DFT results

[DFT-r2SCAN] orthorhombic PPt2Zn [Pmn21]: formation energy from the elements = -0.46 eV/atom
[DFT-r2SCAN] orthorhombic BaSn6 [Cmcm]: formation energy from the elements = -0.23 eV/atom
[r2SCAN+rVV10] monoclinic Eu2NO3P [C2/m]: atomic volume = 13.2 A^3/atom
[DFT-r2SCAN] NaCaPt2Cd [Pmmn]: formation energy from the elements = -0.63 eV/atom
[DFT-r2SCAN] orthorhombic ClCr2N [Pna21]: crystallographic density Dx = 3.72 g/cm³, atomisation energy per atom = 3.80 eV/atom, N(EF) = 0.197 per eV per atom
[DFT-r2SCAN] NaTlTaF7 [Cmcm]: crystallographic density Dx = 5.81 g/cm³, formation energy ΔEcp relative to the most competing phases = -12 meV atom⁻¹, atomisation energy per atom = 4.92 eV/atom
[r2SCAN+U] tetragonal MnO4Ti [P-421m]: crystallographic density Dx = 4.68 g/cm³, formation energy ΔEcp relative to the most competing phases = 22 meV atom⁻¹
[DFT-PBE] monoclinic Au3Tm [C2/m] (remark: 4f moments left out): net magnetic moment μ = 0.00 Bohr magnetons per atom
[r2SCAN+U] SrMn2O4 [Ama2]: maximum local magnetic moment = 3.30 Bohr magnetons, net magnetization = 0.00 T, FM stabilisation energy against the most favourable competing order = -18 meV per magnetic atom
[DFT-PBE] Li2CaSiO4 [I-42m]: atomic volume = 10.6 A^3/atom; vs expt.: volume = 10.33 Å³/atom (diffraction)
[r2SCAN+U] Ra2VWO6 [Fm-3m]: atomic volume = 14.0 A^3/atom
[r2SCAN+D4] orthorhombic Au6Br3I [Cmcm]: formation energy from the elements = -0.04 eV/atom